Calculated properties

orthorhombic ZnCu2GeS4 (Ama2) was studied in DFT (LDA), where its density of states within about 0.4 eV of the Fermi level equals 0.314 states/eV per atom.
cubic PtTbP (F-43m) was studied in PET-OMat-S (machine-learned potential), where its shear modulus (Hill average) equals 15.33 GPa, its Young's modulus (Hill average) equals 44.07 GPa, its elastic constant C11 equals 161.5 GPa, its elastic constant C12 equals 96.39 GPa, its elastic constant C44 equals 8.76 GPa and its Poisson's ratio (Hill average) equals 0.438.
monoclinic Ni2CoWMoSi4 (C2) (P = 12 GPa) was studied in DFT-PBEsol, where its density of states within about 0.4 eV of the Fermi level equals 0.489 states/eV per atom.
Within r²SCAN+D3(BJ)-ATM, NbWS2Se2 (P-3m1) is found to have a calculated band gap of 0.00 eV.
MnCu4S5 (I-4) (+2% biaxial strain in the (001) plane) was studied in DFT-PBEsol, where its calculated band gap equals 0.00 eV.
Within DFT-PBEsol, tetragonal RuV2 (I4/mmm) is found to have an energy of formation of -0.32 eV/atom.
Within DFT-PBEsol, a two-dimensional structure of GeBiGaTe4 (remark: doubtful) is found to have a work function of 4.67 eV.
Within DFT-HSE06, tetragonal MgBa2F6 (I4/mmm) is found to have a volume of 15.0 Å³/atom.
Within DFT-HSE06, monoclinic CuAuO (P21/m) (biaxial ε∥ = +0.5%, (100) plane) is found to have a calculated smallest direct gap of 1.502 eV.
Within DFT-r2SCAN, rhombohedral BiFe2NaO6 (R3) (FM state) is found to have a lattice constant a of 5.379 Å, a lattice constant c of 13.06 Å, a density of 6.696 g/cm³ and a mean distance to the nearest neighbour of 1.980 Å.
Within HSEsol, Fe9Al2Ga (C2/m) (C2/m order) is found to have a calculated band gap of 0.00 eV.
Within DFT-PBEsol, monoclinic Fe2ZnSe4 (C2/m) is found to have a density of states within about 0.2 eV of the Fermi level of 0.532 states/eV per atom, a spin polarisation near the Fermi level of 7.30 %, a shear modulus (Hill average) of 22.07 GPa, a Young's modulus (Hill average) of 60.58 GPa, a largest spin moment on one atom of 1.010 μB and a Poisson's ratio (Hill average) of 0.373.
Within DFT-r2SCAN, rhombohedral GaV6N (R-3) is found to have a volume of 12.6 Å³/atom.
Within DFT-r2SCAN, tetragonal Mg2Pb6TeSSe6 (I4mm) is found to have a density of 7.131 g/cm³, a mean distance to the nearest neighbour of 2.864 Å, a lattice constant a of 6.109 Å, a lattice constant c of 24.03 Å and a mean distance from the Mg site to its 6 nearest neighbours of 2.951 Å.
monoclinic NiZrSi3 (P2/m) was studied in DFT-HSE06, where its volume equals 14.8 Å³/atom.
Within rVV10, tetragonal BiUTe (P4/nmm) (biaxial ε∥ = +2%, (001) plane) is found to have a net moment of 0.92 μB/atom. In the lab, unstrained BiUTe (P4/nmm) shows a saturation moment per atom of 0.7333 μB (single crystal, along c, 2 K, VSM magnetisation against field).